* Ti3Mn3InBi [Amm2]: r²SCAN (remark: doubtful) net magnetic moment μ 0.73 μB/atom
* Ni2GaAs [Pmc2_1, no. 26], [010], [001] shear strain component = +4.5%: PBE calculated E_gap 0.00 eV
* CsBiMo2O8 [P-3m1]: PBEsol effective mass of electrons 1.42 m₀
* hexagonal caesium magnesium chloride [P6_3/mmc, no. 194], under uniaxial strain of +1.5% in the [0001] direction, other dimensions fixed: PBE calculated lowest direct bandgap 5.053 eV [lab value: unstrained CsMgCl3 (P63/mmc): band gap 8.5 eV]